Simulation summary

Compound & Symmetry & Case & Functional & Remark & Result & experiment \\
\hline
Cd3Zn3SeTe5 & P3m1 & +3% uniaxial strain along [0001] & MGGAC & - & calculated smallest direct gap 1.337 eV & - \\
VBiSrBaO6 & R3 & in the BaSrBiSbO6 lattice & HSE06 & - & calculated smallest direct gap 3.193 eV & - \\
zinc tin trioxide (ZnSnO3) & Amm2 & in the ZnGeO3 lattice & r²SCAN & - & calculated smallest direct gap 0.873 eV & unstrained ZnSnO3 (R-3): band gap = 3.7 eV (powder, optical absorption) \\
Ba2TlRbBr6 & R3 & - & HSE06 & - & calculated smallest direct gap 5.254 eV & - \\
Ga5AlAs4Bi2 & P3m1 & - & CAM-B3LYP+SOC & doubtful: the cell isn't fully relaxed & calculated smallest direct gap 1.148 eV & - \\
MgK2RbCsAs2 & R3m & - & r²SCAN & - & calculated smallest direct gap 0.841 eV & - \\
AlGa2InSb2As2 & Cm & -3% [001] uniaxial strain, lateral dimensions fixed & HSE06 & - & calculated smallest direct gap 0.948 eV; energy relative to the unstrained cell 9.035 meV/atom; uniaxial stress, positive in tension -3.605 GPa & - \\
Pt2SSe2Te & P3m1 & - & HSE06 & - & calculated smallest direct gap 1.258 eV & - \\
HfSn2F8 & C2/m & - & DD-r²SCANH+SOC & - & calculated smallest direct gap 6.844 eV & - \\
Al2Ga3In2P7 & R3m & - & HSE06 & - & calculated smallest direct gap 1.846 eV & - \\
ZnCd4S4Se & R3m & - & r²SCAN & - & calculated smallest direct gap 1.551 eV & - \\
Ga5PAs4 & I-4m2 & -1.6% biaxial strain in the (001) plane & HSE06 & - & calculated smallest direct gap 1.638 eV; energy relative to the unstrained cell 4.809 meV/atom; mean in-plane stress, positive in tension -2.195 GPa & unstrained Ga5PAs4 (alloy, F-43m): band gap = 1.62 eV (300 K) \\
HRhS2 & Pmn21 & - & r²SCAN+D3(BJ) & - & calculated smallest direct gap 0.681 eV & - \\
hafnium trisulphide (HfS3) & P21/m & under +5.4% shear between [100] and [010] & HSE06+D3 & - & calculated smallest direct gap 1.736 eV; energy relative to the unstrained cell 6.944 meV/atom; shear stress 2.008 GPa & HfS3 (monoclinic ZrSe3-type, P21/m): smallest direct gap = 2.3 eV (nanostructure, UV-vis-NIR absorption) \\
TiHfSi2S8 & I-4m2 & - & PBE0 & - & calculated smallest direct gap 2.730 eV & - \\
Cs2Cd2SSe2 & C2/m & +1% biaxial strain in the (100) plane & evGW@r²SCAN & - & calculated smallest direct gap 3.016 eV & - \\
GaAgSe2O8 & C2/m & - & HSEsol & - & calculated smallest direct gap 3.293 eV & - \\
rock-salt burnt lime & - & under uniaxial strain of +0.8% in the [110] direction & PBEsol & - & calculated smallest direct gap 3.877 eV & unstrained CaO (Fm-3m): smallest direct gap = 7.08 eV (assigned to Γ though others put the least direct gap at X, at an unstated temperature) \\
RbCl2F & P4/mmm & under uniaxial strain of +1% in the [100] direction & LDA (VWN) & - & calculated smallest direct gap 2.407 eV & - \\
Au2RbCs3Sb2 & Pm & - & revM11 & - & calculated smallest direct gap 5.370 eV & - \\
Ga5InB2P8 & R3m & in the InGa5B2As8 lattice & HSE06 & - & calculated smallest direct gap 0.692 eV & - \\
ZrHfS4 & P-3m1 & - & B3PW91 & - & calculated smallest direct gap 2.759 eV & - \\
LiNaSe & P4/nmm & - & rMS-RPBEl & - & calculated smallest direct gap 2.970 eV & - \\
Al4GeO8 & C2/m & under uniaxial strain of +1% in the [100] direction & HSE06 & - & calculated smallest direct gap 5.997 eV & - \\